Calculations on KH2OBr3 (space group No. 7) with DFT-PBEsol yield a ΔH_f of -1.1 eV atom⁻¹.
Calculations on NiPdSi (space group Amm2) with DFT-PBE yield a ΔH_f of -0.5 eV atom⁻¹.
When TiSi2 (Fddd) is measured, the formation enthalpy is -42.9 kcal/mol (orthorhombic). Calculations on C54 TiSi2 with AM05 (remark: doubtful: it includes the strain energy of another functional's geometry) yield a ΔH_f of -0.7 eV atom⁻¹.
With rev-vdW-DF2, we obtain for a 2D sheet of PbSe (space group No. 63) (1 layer) a ΔH_f of -0.4 eV atom⁻¹.
With SCAN, we obtain for In2Ga3BAl2P8 (space group No. 6) (remark: doubtful: it includes the strain energy of another functional's geometry) a ΔH_f of -0.4 eV atom⁻¹.
Calculations on ordered Ta0.5Nb0.5AsO5 (space group No. 26) with DFT-PBE yield a ΔH_f of -2.0 eV atom⁻¹.
In experiments on Bi2Te2Se (R-3m), the formation enthalpy is -102 kJ/mol (at 298 K, by electromotive force measurements). Calculations on Bi2Te2Se (space group No. 10) with PBE+D3(BJ) yield a ΔH_f of -0.3 eV atom⁻¹.
With DFT (LDA), we obtain for ordered Hf0.6Zr0.4STe (space group No. 156) (remark: doubtful: it includes the strain energy of another functional's geometry) a ΔH_f of -1.4 eV atom⁻¹.
Calculations on Ti2CN (space group No. 166) with WC (remark: doubtful: it includes the strain energy of another functional's geometry) yield a ΔH_f of -1.6 eV atom⁻¹.
With rev-vdW-DF2, we obtain for a 2D sheet of AsN (space group No. 36) (1 layer) (remark: doubtful) a ΔH_f of 0.4 eV atom⁻¹.
Calculations on WPt3 (space group No. 139) with DFT (LDA) (remark: doubtful: it includes the strain energy of another functional's geometry) yield a ΔH_f of -0.2 eV atom⁻¹.
With PET-OMAD-S (machine-learned potential), we obtain for CaZrBi2 (space group No. 166) a ΔH_f of -0.6 eV atom⁻¹.
Calculations on ordered Ga0.4Al0.6Sb (space group No. 5) with DFT-r2SCAN (remark: doubtful: it includes the strain energy of another functional's geometry) yield a ΔH_f of -0.3 eV atom⁻¹.
With RPBE, we obtain for ordered Sc0.5In0.5N (space group No. 12) (remark: doubtful: it includes the strain energy of another functional's geometry) a ΔH_f of -0.6 eV atom⁻¹.
Calculations on ordered In0.5Al0.25Ga0.25Sb (space group No. 82) with PBE+D3(BJ) (remark: doubtful: it includes the strain energy of another functional's geometry) yield a ΔH_f of -0.1 eV atom⁻¹.
Calculations on CdHgZnTe3 (space group No. 1) with PET-MAD-S 1.6 (machine-learned potential) yield a ΔH_f of -0.5 eV atom⁻¹.